Benchmark for C12H16FeN6O2S2 (P-1)

Volume: calculated: r2SCAN+rVV10 9.9 Å³/atom | lab: 11.20 Å³/atom (293 K, diffraction)